Within DFT-PBEsol, rhombohedral SrBaNCl(11-20) [R3m] (11.8 Å slab) is found to have a calculated E<sub>g</sub> of 1.04 eV.
Within r²SCAN+SOC, hexagonal Nb<sub>3</sub>Se<sub>4</sub> [P6<sub>3</sub>/m] is found to have a DOS near E<sub>F</sub> (about ±0.4 eV) of 0.418 states/eV per atom.
The point defect Cl<sub>Se</sub> (site 2 of 5) in trigonal AlGa<sub>7</sub>Te<sub>3</sub>Se<sub>5</sub> [P3m1] (1 in every 15 substituted) was studied in DD-r²SCANH (remark: doubtful), where its calculated max. energy gap near E<sub>F</sub> equals 0.714 eV and its net spin magnetisation per cell equals 1 μ_B.
The point defect Cd<sub>Ni</sub> in cubic trinickel silicide (Ni<sub>3</sub>Si) [Pm-3m] (1 in every 24 substituted) was studied in r²SCAN-L (remark: doubtful: it includes the strain energy of another functional's geometry), where its substitutional energy equals 2.16 eV.
The point defect Zr<sub>Hf</sub> (site 1 of 2) in triclinic TiHfS<sub>3</sub>Se [P-1] (1 in every 4 substituted) was studied in rVV10 (remark: doubtful: it relaxed to a cell whose proportions differ from the given one's by over 8%), where its DOS near E<sub>F</sub> (about ±0.4 eV) equals 0.191 states/eV per atom.
Within DFT-r2SCAN, the (010) surface of MgPdGa [Pnma] (8.3 Å film) is found to have a workfunction of 4.17 eV.
Within DFT-HSE06, monoclinic PtCoSe<sub>4</sub> [P2/m] is found to have a calculated E<sub>g</sub> of 0.00 eV.
Within DFT-HSE06, orthorhombic ScLaC(0 1 0) [Pmmn] (18.3 Å slab) is found to have a calculated E<sub>g</sub> of 0.00 eV.
cubic VLiRb<sub>2</sub>F<sub>6</sub> [Fm-3m] was studied in DFT-r2SCAN, where its cell length a equals 8.177 Å. Experimentally, it has a = 8.248 Å (cubic elpasolite, high-pressure form).
Within DFT-PBEsol, the (10-10) surface of Ni6Cu3Sn2Sb [P-3m1] (3.6 Å film) is found to have a DOS near E<sub>F</sub> (about ±0.2 eV) of 0.676 states/eV per atom.
Within DFT-HSE06, monoclinic Cu<sub>6</sub>Ag<sub>6</sub>Ru<sub>3</sub>Co [Pm] (remark: doubtful: it includes the strain energy of another functional's geometry) is found to have an E<sub>f</sub> of 0.26 eV per atom.
Within DFT-PBEsol, tetragonal VZnAgO<sub>4</sub> [I-4] is found to have an atomic volume of 14.9 Å³ per atom.
tetragonal In<sub>4</sub>Sc<sub>4</sub>Y<sub>5</sub>(1 0 1) [I4/m] (4.4 Å slab) was studied in DFT-r2SCAN, where its nearest-neighbor distance averaged over all atoms equals 3.012 Å, its distance between the top and bottom atomic planes of the slab equals 4.044 Å and its minimum interatomic distance equals 2.950 Å.
The (1 0 0) facet of monoclinic cobalt digermanide (CoGe<sub>2</sub>) [C2/m] (14.4 Å slab) was studied in HISS, where its workfunction equals 4.71 eV.
A free-standing 2D crystal of monoclinic SnTeS<sub>4</sub> [C2/m] (N = 2 layers) was studied in SG4, where its hole eff. mass (directional harmonic avg.) equals 0.493 m0.
tetragonal PdCo<sub>2</sub>Sc<sub>3</sub>(1 1 0) [P4/mmm] (8.9 Å slab) was studied in DFT-PBEsol, where its DOS near E<sub>F</sub> (about ±0.2 eV) equals 0.821 states/eV per atom and its largest atomic spin magnetic moment equals 0.000 μ_B.
Within r²SCAN+SOC, the point defect Cd<sub>Bi</sub> in rhombohedral Sc<sub>4</sub>C<sub>2</sub>Bi [R-3m] (1 in every 4 substituted) is found to have a DOS near E<sub>F</sub> (about ±0.4 eV) of 0.589 states/eV per atom.
The point defect Zn<sub>Si</sub> in Mn5Si3-type Zr<sub>5</sub>Si<sub>3</sub> (1 in every 12 substituted) was studied in DFT-PBEsol, where its DOS near E<sub>F</sub> (about ±0.4 eV) equals 0.553 states/eV per atom.
Within DFT-r2SCAN, tetragonal Sn<sub>4</sub>In<sub>4</sub>RuMn<sub>3</sub> [P4] is found to have a DOS near E<sub>F</sub> (about ±0.4 eV) of 0.469 states/eV per atom, an electron spin polarization in an energy window around E<sub>F</sub> of -20.07 % and a largest atomic spin magnetic moment of 3.443 μ_B.
Within BEEF-vdW, the (110) surface of Zr3Nb2N5 [C2/m] (12.0 Å film) (remark: doubtful: it includes the strain energy of another functional's geometry) is found to have a surface energy σ of 2.21 J m-2.
The neutral point defect V<sub>Y</sub> in cubic Y<sub>6</sub>CaSe<sub>8</sub> [Fm-3m] (60-atom supercell, referenced to the pure elements) was studied in MACE-MPA-0 (machine-learned potential), where its defect formation energy equals 1.49 eV.
Within DFT-r2SCAN, the neutral point defect V<sub>Mg</sub> (8-fold site) in tetragonal ZnCu<sub>5</sub>Mg<sub>4</sub> [P4/mmm] (calculated in a cell of 40 atoms) is found to have an average outward movement of the atoms coordinating the defect site of -0.388 Å and a max. displacement of host atoms of 0.392 Å.
cubic aluminum nitride (AlN) [F-43m] was studied in DFT-HSE06, where its calculated max. energy gap near E<sub>F</sub> equals 4.555 eV and its calculated gap between the highest occupied and lowest unoccupied levels equals 4.555 eV. When AlN (F-43m) is measured, the band gap is 5.34 eV (zincblende).
The point defect S<sub>C</sub> in cubic GaCo<sub>3</sub>C [Pm-3m] (1 in every 7 substituted) was studied in DFT-r2SCAN, where its DOS near E<sub>F</sub> (about ±0.4 eV) equals 0.787 states/eV per atom.
The point defect In<sub>Zn</sub> (site 2 of 8) in trigonal Zn<sub>8</sub>S<sub>3</sub>Se<sub>4</sub>Te [P3m1] (1 in every 24 substituted) was studied in DFT-HSE06 (remark: doubtful: it includes the strain energy of another functional's geometry), where its substitutional energy equals 2.03 eV.
Within DFT-r2SCAN, Pt substituting for Ir in IrPd3Al4 [R3] (1 in 4) is found to have a substitutional energy of -0.57 eV.
Within rev-vdW-DF2, the (001) surface of AgCu4 [C2/m] (4.1 Å film) is found to have a DOS near E<sub>F</sub> (about ±0.2 eV) of 0.302 states/eV per atom.
Within DFT-r2SCAN, tetragonal Ga<sub>2</sub>Y<sub>2</sub>Mg [P4/mbm] is found to have a cell length a of 7.378 Å, a lattice constant c of 4.283 Å, a density ρ of 4.866 g/cm^3, a nearest-neighbor distance averaged over all atoms of 2.819 Å and a minimum interatomic distance of 2.575 Å.
The point defect P<sub>N</sub> in rhombohedral manganese carbodiimide (MnCN<sub>2</sub>) [R-3m] (1 in every 16 substituted) was studied in OFR2 (remark: doubtful: it includes the strain energy of another functional's geometry), where its substitutional energy equals 2.14 eV.
Within DFT-PBEsol, the (010) surface of Co4PdNi [Amm2] (3.8 Å film) is found to have a workfunction of 4.65 eV.
Within optPBE-vdW, the neutral point defect Ti<sub>Nb</sub> in tetragonal NbTi<sub>2</sub>HfN<sub>4</sub> [P4mm] (calculated in a cell of 32 atoms) is found to have a DOS near E<sub>F</sub> (about ±0.4 eV) of 0.433 states/eV per atom.
The (10-10) surface of Ag3AuSe2 [R32] (6.3 Å film) was studied in DFT-HSE06, where its calculated smallest valence-to-conduction band gap at the same k-point equals 1.879 eV. In the lab, bulk Ag3AuSe2 (I4132) shows a band gap of 0.9 eV (powder, diffuse reflectance).